Computed values

Task: estimate the PBE+D3(BJ) result for trigonal SnTiSe₄ (P3̄m1).
Answer: crystal density 5.925 g cm⁻³, avg. NN distance rNN 2.673 Å, cell length a 3.645 Å, c-axis length 23.51 Å and mean bond length between the Ti site and its 6 nearest neighbours 2.605 Å

Q: What does PBE give for rhombohedral Li₂Pd (R3m)?
A: The crystal density is 4.226 g cm⁻³, the avg. NN distance rNN is 2.598 Å, the cell length a is 2.851 Å, the c-axis length is 20.14 Å and the mean bond length between the Pd site and its 12 nearest neighbours is 2.725 Å.

Task: estimate the r2SCAN result for HfCoCuAl (Pmm2).
Answer: crystal density 9.532 g cm⁻³, avg. NN distance rNN 2.463 Å, cell length a 2.825 Å, b-axis length 3.746 Å, c-axis length 5.399 Å and mean bond length between the Hf site and its 12 nearest neighbours 2.790 Å

Task: estimate the PBEsol result for tetragonal PbSi₂Ge₃ (I4̄m2).
Answer: crystal density 5.494 g cm⁻³, avg. NN distance rNN 2.469 Å, cell length a 4.068 Å, c-axis length 17.58 Å and mean bond length between the Pb site and its 4 nearest neighbours 2.664 Å

Q: What does PBE give for orthorhombic Hf₃Zr₄In (Pmm2)?
A: The crystal density is 9.225 g cm⁻³, the avg. NN distance rNN is 3.136 Å, the cell length a is 3.202 Å, the b-axis length is 10.26 Å, the c-axis length is 5.562 Å and the mean bond length between the In site and its 12 nearest neighbours is 3.197 Å.

Q: What does PBE give for trigonal TiSn (P3̄m1)?
A: The crystal density is 5.660 g cm⁻³, the avg. NN distance rNN is 2.773 Å, the cell length a is 4.409 Å, the c-axis length is 5.806 Å and the mean bond length between the Ti site and its 4 nearest neighbours is 2.849 Å.

Task: estimate the PBE result for zinc-blende InP (F-43m) (-1% biaxial strain in the (001) plane).
Answer: crystal density 4.622 g cm⁻³, avg. NN distance rNN 2.572 Å, smallest first-neighbour distance of phosphorus 2.572 Å, distance from P to its farthest first-shell neighbor 2.572 Å and strain component in the direction normal to (001) 1.038 %
In the lab, unstrained InP (F-43m) shows a density of 4.78 g/cm³ (single crystal, 298 K).

Q: What does PBEsol give for orthorhombic Ni₄NbZrSi₄ (Cmmm)?
A: The crystal density is 6.773 g cm⁻³, the avg. NN distance rNN is 2.354 Å, the cell length a is 5.154 Å, the b-axis length is 9.813 Å, the c-axis length is 5.151 Å and the mean bond length between the Nb site and its 16 nearest neighbours is 2.938 Å.

Q: What does r2SCAN give for tetragonal Zn₄HfSiO₈ (I4̄)?
A: The crystal density is 5.689 g cm⁻³, the avg. NN distance rNN is 1.832 Å, the cell length a is 7.154 Å, the c-axis length is 6.799 Å and the mean bond length between the Hf site and its 4 nearest neighbours is 1.932 Å.

Task: estimate the PBE+D3(BJ) result for trigonal Ga₄Te₂SeS (P3m1) (remark: doubtful).
Answer: crystal density 5.080 g cm⁻³

Q: What does PBE give for Cu2InGaSe4 (Fmm2)?
A: The crystal density is 5.419 g cm⁻³ and the avg. NN distance rNN is 2.470 Å.

Task: estimate the LDA result for cubic K₂TiCl₆ (potassium hexachlorotitanate) (Fm3̄m).
Answer: crystal density 2.692 g cm⁻³, avg. NN distance rNN 2.540 Å, cell length a 9.419 Å and mean bond length between the Ti site and its 6 nearest neighbours 2.314 Å
Experimentally, K2TiCl6 (Fm-3m) has a density of 2.4 g/cm³ (298 K) and a = 9.792 Å (diffraction).

Q: What does PBE give for rhombohedral RuRh (R3̄m)?
A: The crystal density is 12.16 g cm⁻³, the avg. NN distance rNN is 2.697 Å, the cell length a is 2.697 Å, the c-axis length is 13.26 Å and the minimum pair distance r_min around Rh sites is 2.697 Å.

Task: estimate the PBEsol result for Ca2CdZnO4 (Pmm2).
Answer: crystal density 5.403 g cm⁻³, avg. NN distance rNN 2.258 Å, cell length a 3.275 Å, b-axis length 4.691 Å, c-axis length 6.440 Å and mean bond length between the Ca site and its 6 nearest neighbours 2.343 Å

Task: estimate the PBE+D3(BJ) result for 1T-PtSSe (P3m1 ordering, 50% unlike pairs).
Answer: crystal density 9.224 g cm⁻³ and avg. NN distance rNN 2.450 Å

Task: estimate the PBEsol result for monoclinic ScGa₂Al₃N₆ (Cm).
Answer: crystal density 4.257 g cm⁻³, avg. NN distance rNN 1.919 Å, cell length a 11.66 Å, b-axis length 3.195 Å, c-axis length 7.541 Å and cell angle beta (conventional cell) 104.0 deg

Q: What does PBEsol give for hexagonal Hf₂Zr₃Pb (P6̄m2)?
A: The crystal density is 10.22 g cm⁻³, the avg. NN distance rNN is 3.105 Å, the cell length a is 3.231 Å, the c-axis length is 15.05 Å and the mean bond length between the Pb site and its 12 nearest neighbours is 3.201 Å.

Q: What does PBE+D3(BJ) give for orthorhombic Te (tellurium) (Cmmm)?
A: The crystal density is 6.782 g cm⁻³, the avg. NN distance rNN is 3.142 Å, the cell length a is 4.318 Å, the b-axis length is 4.605 Å, the c-axis length is 3.142 Å and the minimum pair distance r_min around Te sites is 3.142 Å.
As measured, Te (hexagonal-rhombohedral, P3121) has a density of 6.24 g/cm³ (293 K).

Q: What does PBEsol give for tetragonal VW (I4₁/amd)?
A: The crystal density is 13.51 g cm⁻³, the avg. NN distance rNN is 2.656 Å, the cell length a is 6.138 Å and the c-axis length is 6.127 Å.

Task: estimate the r2SCAN result for tetragonal LiZnH₂ (P4/mmm).
Answer: crystal density 3.411 g cm⁻³, avg. NN distance rNN 1.909 Å, cell length a 3.570 Å, c-axis length 2.839 Å and mean bond length between the Li site and its 8 nearest neighbours 2.281 Å

Q: What does PBE give for monoclinic ordered Ga₀.₂₅Al₀.₇₅N (Pm) (Pm ordering, 42% unlike pairs)?
A: The crystal density is 3.932 g cm⁻³ and the avg. NN distance rNN is 1.908 Å.

Q: What does PBEsol give for Cs2YAgCl6 (P4/mmm) (P4/mmm order with 67% unlike pairs)?
A: The crystal density is 3.769 g cm⁻³ and the avg. NN distance rNN is 2.818 Å.

Task: estimate the PBE result for cubic KTaO₃ (potassium tantalum oxide) (Pm3̄m) (-1% (001) biaxial strain).
Answer: crystal density 6.920 g cm⁻³, avg. NN distance rNN 2.165 Å, smallest first-neighbour distance of tantalum 1.994 Å, distance from Ta to its farthest first-shell neighbor 2.022 Å and strain component in the direction normal to (001) 0.372 %
Experiment gives unstrained KTaO3 (perovskite, Pm-3m) a density of 6.97 g/cm³.

Q: What does r2SCAN give for orthorhombic LiTa₂O₅ (Pnma)?
A: The crystal density is 7.384 g cm⁻³, the avg. NN distance rNN is 1.909 Å, the cell length a is 7.634 Å, the b-axis length is 7.516 Å, the c-axis length is 7.037 Å and the first-shell ⟨d⟩ at the Ta site is 1.908 Å.